Simulation summary

TaHfC2 [P-3m1]
functional: GGA-PBEsol
density of states within about 0.2 eV of the Fermi level: 0.288 states/eV per atom
mean Fermi velocity: 6.095 10⁵ m/s
shear modulus (Hill average): 167.7 GPa
Young's modulus (Hill average): 416.5 GPa
elastic constant C11: 502.3 GPa
elastic constant C12: 132.2 GPa
observed: TaHfC2 (alloy, Fm-3m): Young's modulus = 559.3 GPa

cubic ZnO (zinc oxide) [F-43m], P = 15 GPa
functional: GW (G0W0@PBEsol)
calculated band gap: 2.1 eV
observed: ZnO (zinc blende, F-43m) at ambient pressure: band gap = 3.27 eV

ZnCNi3 [Pm-3m]
functional: GGA-PBE
density of states within about 0.2 eV of the Fermi level: 0.837 states/eV per atom

rocksalt scandium bismuthide [Fm-3m]
functional: GGA-PBE
volume: 27 Å³/atom

rocksalt calcium telluride [Fm-3m]
functional: DFT-LDA
volume: 30 Å³/atom
observed: volume = 31.93 Å³/atom (diffraction)

rhombohedral MgPbSe2 [R-3m]
functional: GGA-PBEsol
volume: 24 Å³/atom

rocksalt lithium chloride
functional: WC
calculated smallest direct gap: 6.506 eV
observed: band gap = 9.4 eV

2H-copper aluminum oxide
functional: PET-OMAD-S (machine-learned potential)
volume: 10 Å³/atom
observed: volume = 9.99 Å³/atom (diffraction)